Computed values

Formula, Symmetry, System, Method, Remark, V/N [Å³/atom], experimental value
ScCuOTe, "Pmm2, No. 25", -, PBE, -, 19, -
AgCu2Al, F-43m, at 6 GPa, PET-OMat-S (machine-learned potential), -, 13, -
ZnCd3S3Se, P1, P1 order with 42% unlike pairs, PBEsol, -, 24, -
ZrNiGe2, "Pmn21, No. 31", ε_biax = +1% in the (010) plane, MACE-MPA-0 (machine-learned potential), -, 16, -
rock-salt CaO, Fm-3m, at 6 GPa, PBE+D3(BJ), -, 13, "CaO (Fm-3m) at ambient pressure: volume 13.92 Å³/atom (298 K, diffraction)"
rock-salt sodium iodide, -, -, PBE+D3(BJ), -, 33, volume 33.90 Å³/atom (diffraction)
orthorhombic TiNiSi, -, ε_biax = +2% in the (001) plane, PBE, -, 14, unstrained TiNiSi (Pnma): volume 13.19 Å³/atom (diffraction)
Mo3Ru3P2, "Pm, No. 6", -, LDA, -, 14, -
NiFe, C2/c, -, MACE-MPA-0 (machine-learned potential), -, 11, NiFe (P4/mmm): volume 11.49 Å³/atom (diffraction)
Au2Cu, "P-3m1, No. 164", ε_biax = +0.75% in the (0001) plane, PBE+D3(BJ), -, 16, -
CuInTe2, R3m, -, PBE, -, 32, CuInTe2 (I-42d): volume 29.33 Å³/atom (diffraction)
Al3PAs2, "P3m1, No. 156", ε_biax = +1.5% in the (0001) plane, PBEsol, -, 23, -
Heusler Ni2MnSn, -, -, PBEsol, -, 13, volume 13.85 Å³/atom (diffraction)
zinc-blende gallium antimonide, "F-43m, No. 216", uniaxial strain ∥ [001]: -0.8%, PBE+D3, -, 29, -
Sc2InN3, "P-3m1, No. 164", at a pressure of 4.5 GPa, PET-OMat-S (machine-learned potential), -, 12, -
TiV2NbS8, "Pm, No. 6", -, PW91, doubtful, 21, -
HfSiTe, P4/nmm, -, PBEsol, -, 21, volume 21.84 Å³/atom (diffraction)
α-tungsten trioxide, "P4/nmm, No. 129", -, PBE, -, 14, volume 13.83 Å³/atom (diffraction)
ordered Sn0.2Si0.8C, "I-4m2, No. 119", at a pressure of 10 GPa, PET-OMat-S (machine-learned potential), -, 11, -
Nb4CN2, "I4/mmm, No. 139", ε_biax = -0.75% in the (001) plane, PBE, -, 12, -
ordered InAs0.5Sb0.5, "P3m1, No. 156", ε_biax = +2% in the (0001) plane, PBE, -, 34, -
ZrSi4CGe4, "R3m, No. 160", -, LDA, -, 19, -
SrIn2P2, P63/mmc, -, PBEsol, -, 26, "volume 25.86 Å³/atom (90 K, diffraction)"
LaYAl2O6, "I-42m, No. 121", ε_biax = +0.8% in the (001) plane, MACE-MPA-0 (machine-learned potential), -, 11, -
NbW3S8, Pmm2, -, GFN1-xTB (tight binding), -, 17, -
TiPt3Si4, Pm, -1.5% biaxial strain in the (001) plane, PBE, -, 15, -
Si4CGe3, "Amm2, No. 38", -, PET-OMat-S (machine-learned potential), -, 19, -
ordered Ga0.5Al0.5N, "P3m1, No. 156", ε_biax = -0.5% in the (0001) plane, PET-OMat-S (machine-learned potential), -, 11, -
ordered Si0.5Ge0.5, "P63mc, No. 186", -, MACE-MPA-0 (machine-learned potential), -, 22, -
Lu2YSc3O9, "P3m1, No. 156", -, r²SCAN, -, 12, -
HfSnTi2O8, "P2, No. 3", -, PBE, -, 13, -
dinickel germanide, "P63/mmc, No. 194", at a pressure of 9 GPa, PBEsol, -, 11, -